At the r²SCAN+rVV10 level, the 197Au Mössbauer spectrum of Tl5AuCl4 (I4/m) shows a quadrupole splitting (Au) of -0.22 mm/s, a field gradient Vzz (Au) of -2.09 ×10²¹ V/m² and a field gradient's asymmetry (Au) of 0.00. At the r²SCAN+U level, IrMnPbO6 (P-31c, #163) shows a field gradient Vzz (Ir) of 11.5 ×10²¹ V/m², a field gradient's asymmetry (Ir) of 0.00, a quadrupole coupling size (Ir) of 226 MHz and a highest NQR line (Ir) of 113 MHz. At the r²SCAN + spin-orbit coupling level, IrNiFe14 (Cmmm, #65) shows an orbital moments (spins along b, Ni) of 0.059 μB, an orbital moments (spins along b, Ir) of 0.070 μB and an orbital moments (spins along c, Ir) of 0.072 μB. According to r²SCAN + spin-orbit coupling, NbTiZr2 (P4/mmm, #123) has a magnetic anisotropy constant of -0.085 MJ/m³ and a magnetic anisotropy energy of -0.022 meV per magnetic atom. According to r²SCAN+rVV10, KHgAsSe3 (P21/m) has a field gradient Vzz (Hg) of 18.8 ×10²¹ V/m² and a field gradient's asymmetry (Hg) of 0.73. At the r²SCAN+rVV10 level, C16H20AuN4NaO4S6 (P-1) shows a quadrupole coupling size (Au) of 245 MHz and a highest NQR line (Au) of 132 MHz. At the HSE06 + spin-orbit coupling level, holes in C4H14F5InN2 (Ibam) (remark: The holes are so heavy that they may hop rather than move in bands, which the calculation assumes) shows a highest power factor over relaxation time (300 K) of 6.4 ×10¹⁰ W/(m K² s), a highest power factor over relaxation time (600 K) of 8.6 ×10¹⁰ W/(m K² s) and a highest power factor over relaxation time (900 K) of 9.2 ×10¹⁰ W/(m K² s). At the r²SCAN + spin-orbit coupling level, CoIrSi (Pnma) shows a magnetic anisotropy constant of 0.54 MJ/m³, a magnetic anisotropy energy of 0.12 meV per magnetic atom, a magnetic anisotropy field of 3.1 T, a magnetic hardness parameter of 1.86 and a bound on the energy product of 39 kJ/m³. According to DFT-r2SCAN, AgReBr6 (R-3) has a spin wave stiffness of 645 meV Å² and an exchange stiffness of 2.4 pJ/m. At the r²SCAN with HSE06 band edges level, Ba-site Nd (Nd_Ba) in pseudowollastonite-type BaGeO3 (Wyckoff site 8f, x = 0.09, y = 0.24, z = 0.5, optimal growth conditions for forming this defect) shows a formation energy with Fermi level in mid gap of -0.22 eV. When Al3V (I4/mmm) is measured, the formation enthalpy is -111 kJ/mol (at 298 K, by calorimetry). According to HSE06+D3, D022 Al3V (I4/mmm, #139) has an energy of formation of -0.38 eV per atom. At the r²SCAN + spin-orbit coupling level, Mn2La3Si2N3 (I4/mmm, #139) shows a magnetic anisotropy constant of 0.078 MJ/m³ and a magnetic anisotropy energy of 0.041 meV per magnetic atom. Experimentally, ErPt3 (Pm-3m) has a formation enthalpy of -370 kJ/mol (by direct synthesis calorimetry). According to r²SCAN0, ErPt3 (Pm-3m) has an energy of formation of -1.25 eV per atom. At the r²SCAN + spin-orbit coupling level, Co3Fe (Pmma, #51) shows a magnetic anisotropy constant of 0.094 MJ/m³, a magnetic anisotropy energy of 0.0065 meV per magnetic atom and a bound on the energy product of 178 kJ/m³. At the DFT-r2SCAN level, CuBS2 (P21) shows a rms displacement at 298 K (Cu, a) of 0.113 Å, a rms displacement at 298 K (Cu, b) of 0.128 Å, a rms displacement at 298 K (Cu, c) of 0.107 Å, a rms displacement at 298 K (B, a) of 0.115 Å, a rms displacement at 298 K (B, b) of 0.099 Å and a rms displacement at 298 K (B, c) of 0.088 Å. According to DFT-HSE06, a random alloy of CdSnAs0.5P1.5 (I-42d) has a theoretical band gap with spin-orbit coupling of 0.94 eV.